1. CaC2O2N2 (R3c): GW (G₀W₀@r2SCAN) calculated minimum direct band gap 6.47 eV, quasiparticle weight at the valence band maximum 0.79, quasiparticle weight at the conduction band minimum 0.82
2. HgTlRbCl6 (P312): HSE06 calculated minimum direct band gap 3.33 eV, calculated Eg (with SOC) 3.25 eV, calculated minimum direct band gap with spin-orbit coupling 3.31 eV
3. C34H26 (P-1): r2SCAN+rVV10 calculated minimum direct band gap 2.01 eV
4. 2H-NbLiS2: HSE06 calculated minimum direct band gap 1.95 eV, calculated Eg (with SOC) 1.14 eV
5. ZrCs2Br4F2 (C2/m): HSE06 calculated minimum direct band gap 4.19 eV, calculated Eg (with SOC) 4.13 eV
6. NiAs-type manganese(II) selenide: HSE06 calculated minimum direct band gap 2.65 eV [measured: MnSe (F-43m): band gap 3.4 eV (film)]
7. PtAgAsS2 (Cmc21): HSE06 calculated minimum direct band gap 1.12 eV, calculated Eg (with SOC) 0.69 eV, calculated minimum direct band gap with spin-orbit coupling 1.18 eV
8. WCs3H8 (I-42m): HSE06 calculated minimum direct band gap 2.54 eV
9. Al3Sr3Ge2SbO14 (P321): GW (G₀W₀@r2SCAN) calculated minimum direct band gap 6.64 eV, quasiparticle weight at the valence band maximum 0.79, quasiparticle weight at the conduction band minimum 0.85, calculated Eg (with SOC) 6.58 eV, calculated minimum direct band gap with spin-orbit coupling 6.64 eV
10. Fr2RbRuF6 (Fm-3m): HSE06 calculated minimum direct band gap 2.66 eV
11. RhScPr2O6 (P21/c): HSE06 (remark: 4f levels left out) calculated minimum direct band gap 3.68 eV
12. TiZr3Am4O14 (R-3m): HSE06 calculated minimum direct band gap 2.95 eV
13. Mn2FeCr3O8 (R-3m): HSE06 calculated minimum direct band gap 3.05 eV
14. Tl2LiNaI4 (P2/m): HSE06 calculated minimum direct band gap 3.42 eV, calculated Eg (with SOC) 2.50 eV, calculated minimum direct band gap with spin-orbit coupling 3.06 eV
15. IrRa3O6 (C2/m): HSE06 calculated minimum direct band gap 2.04 eV
16. SnCrPtO6 (P42nm): HSE06 calculated minimum direct band gap 1.64 eV, calculated Eg (with SOC) 1.57 eV
17. TbSb3S6 (P21/m): r2SCAN+rVV10 (remark: 4f levels left out) calculated minimum direct band gap 1.06 eV, calculated Eg (with SOC) 1.04 eV, calculated minimum direct band gap with spin-orbit coupling 1.04 eV
18. MgYCsCl6 (P312): HSE06 calculated minimum direct band gap 6.72 eV, calculated Eg (with SOC) 6.67 eV
19. PdMn2CsBr8 (P-1): HSE06 calculated minimum direct band gap 1.30 eV
20. TiPu2Na2Se6 (C2/m): HSE06 calculated minimum direct band gap 1.16 eV
21. Ba2UO10P2 (C2/m): HSE06 calculated minimum direct band gap 4.25 eV, calculated Eg (with SOC) 4.06 eV, calculated minimum direct band gap with spin-orbit coupling 4.10 eV
22. UAg2O2F4 (C2/m): r²SCAN calculated minimum direct band gap 1.84 eV, calculated Eg (with SOC) 1.54 eV
23. AgCuIn2Sn2S8 (Imm2): HSE06 calculated minimum direct band gap 1.52 eV, calculated Eg (with SOC) 1.38 eV, calculated minimum direct band gap with spin-orbit coupling 1.51 eV
24. V2NaRb3O7 (C2/m): HSE06 calculated minimum direct band gap 5.16 eV, calculated Eg (with SOC) 5.07 eV
25. C15H12AgN3O3S (P-1): HSE06 calculated minimum direct band gap 3.41 eV, calculated Eg (with SOC) 3.36 eV
26. TiOF (P2/m): HSE06 calculated minimum direct band gap 1.70 eV
27. EuSiF6 (R-3m): HSE06 calculated minimum direct band gap 4.67 eV
28. NbLi2CsS4 (I-42m): HSE06 calculated minimum direct band gap 3.06 eV, calculated Eg (with SOC) 3.00 eV
29. SnSb3As (Cc): HSE06 calculated minimum direct band gap 0.85 eV, calculated Eg (with SOC) 0.50 eV, calculated minimum direct band gap with spin-orbit coupling 0.82 eV
30. stannous tungstate (Pnna): GW (G₀W₀@r2SCAN) calculated minimum direct band gap 2.63 eV, quasiparticle weight at the valence band maximum 0.77, quasiparticle weight at the conduction band minimum 0.77, calculated Eg (with SOC) 2.52 eV, calculated minimum direct band gap with spin-orbit coupling 2.54 eV [measured: band gap 1.7 eV (α, orthorhombic); SnWO4 (β, cubic, P213): band gap 2.6 eV]
31. C13H8BrNOS (P21): HSE06 calculated minimum direct band gap 3.37 eV, calculated Eg (with SOC) 3.37 eV
32. LuRbF4 (Cmcm): HSE06 calculated minimum direct band gap 8.14 eV, calculated Eg (with SOC) 8.05 eV, calculated minimum direct band gap with spin-orbit coupling 8.05 eV